First-principles data

Formula & Space group & Case & Theory & Remark & Computed energy gap [eV] & measured \\
\hline
Gd$_{7}$CoSc$_{8}$O$_{16}$ & R-3m & - & HSE06 & - & 0.00 & - \\
BaSn$_{2}$P$_{2}$ & R-3m & - & HSE06 & - & 0.18 & - \\
MgBe2Te3 & Cc & - & DD-r2SCANH with spin-orbit coupling & - & 2.91 & - \\
UTiC$_{2}$ & R-3m & spin-unpolarized & r²SCAN & - & 0.00 & - \\
Cd$_{2}$ZnTe$_{2}$Se & Cmc2$_{1}$ & - & HSE06 & - & 1.75 & - \\
Zr$_{4}$CuC$_{2}$N & R-3m & - & HSE06 & - & 0.00 & - \\
Ag$_{18}$In$_{8}$GaAl$_{9}$O$_{36}$ & P-3m1 & - & r2SCANh & - & 1.98 & - \\
Bi5S7 & C2/m & - & r2SCAN+rVV10 & - & 0.00 & - \\
Sr$_{2}$MgN$_{2}$ & I4/mmm & - & HSE06 & - & 0.31 & - \\
ZnInGaO4 & R3m & - & r²SCAN & - & 1.74 & ZnInGaO4 (R-3m): band gap 3.27 eV (powder, optical gap) \\
Ba$_{2}$PbBi$_{2}$ & Immm & - & HSE06 & - & 0.00 & - \\
CoSc$_{16}$Ge$_{15}$O$_{56}$ & R-3m & - & r²SCAN & - & 0.95 & - \\
Y$_{3}$CuSiS$_{7}$ & P6$_{3}$ & - & r2SCANh & - & 2.69 & - \\
GaSnS3 & P-31m & - & r2SCAN+rVV10 & - & 0.37 & - \\
K$_{2}$B$_{2}$Se$_{7}$ & C2/c & - & r²SCAN & - & 2.03 & - \\
Hf$_{15}$Ti$_{16}$FeAl$_{16}$ & P-3m1 & spin-unpolarized & r²SCAN & - & 0.00 & - \\
Rb2WF6 & P-3m1 & - & r²SCAN & - & 0.55 & - \\
NdCuO$_{2}$ & R-3m & - & HSE06 & 4f levels left out & 3.78 & optical gap 3.14 eV (powder) \\
Na$_{14}$AuCd & P4/mmm & - & r2SCAN+rVV10 & - & 0.00 & - \\
NaCl-type lanthanum monophosphide & - & - & HSE06 & - & 0.15 & - \\
Rb$_{2}$NaSbSe$_{4}$ & I-42m & - & HSE06 & - & 2.46 & - \\
Sr3Fe3NbSi2O14 & P321 & - & HSE06 & - & 4.11 & - \\
Mg$_{3}$ZnS$_{4}$ & P-43m & - & HSE06 & - & 4.10 & - \\
gallium(III) iodate & P6$_{3}$ & - & HSE06 & - & 4.91 & band gap 3.94 eV (powder, optical measurement) \\
SbAsS$_{3}$ & Pnma & - & HSE06+D3 & - & 1.67 & SbAsS3 (amorphous): optical gap 1.87 eV (film, 298 K, indirect allowed Tauc fit, after 532 nm laser illumination, optical transmission) \\
Ga$_{8}$SnGeSb$_{4}$Te$_{2}$ & P-42m & - & HSE06 & - & 0.77 & - \\
CdZnTe$_{2}$ & C2/m & - & HSE06 & - & 0.07 & - \\
Ca$_{4}$Ta$_{2}$O$_{9}$ & P-3c1 & - & HSE06 & - & 6.28 & - \\
GaGeS$_{3}$ & P-31m & - & G0W0 with spin-orbit coupling & - & 2.16 & - \\
inverse perovskite Sm$_{3}$SnN & - & - & HSE06 & 4f levels left out & 0.00 & - \\
Lu$_{2}$MgS$_{4}$ & Pnma & start: r²SCAN & GW (G0W0@r2SCAN) & - & 3.42 & - \\
Ti$_{4}$NbTe$_{8}$ & C2/m & - & r²SCAN & - & 0.00 & - \\